ordered Ba0.5Ca0.5F2 (R-3m), under biaxial strain of +1.5% in the (11-20) plane
functional: DFT-PBEsol
theoretical band gap: 6.39 eV

Ba2ZrTiO6 (P4mm), +2% biaxial strain in the (001) plane, other dimensions held
functional: PBE0
theoretical band gap: 4.46 eV
expt.: unstrained Ba2ZrTiO6 (alloy, Pm-3m): band gap 3.3 eV (diffuse reflectance)